First-principles data

SbAlO3 (space group R3m) / DFT-PBEsol / volume 11 Å3/atom
La4Ti3O12 (space group R-3), biaxial ε_∥ = -0.8%, (0001) plane / DFT (r2SCAN) / volume 12 Å3/atom; vs lab value: unstrained La4Ti3O12 (R-3): volume 12.33 Å³/atom (diffraction)
PtCu6In (space group P-6m2), at 5 GPa / BEEF-vdW / volume 13 Å3/atom
ordered Rb0.5Li1.5S (space group C2/m), biaxial ε_∥ = +0.75%, (100) plane / PET-MAD-S 1.6 (machine-learned potential) / volume 21 Å3/atom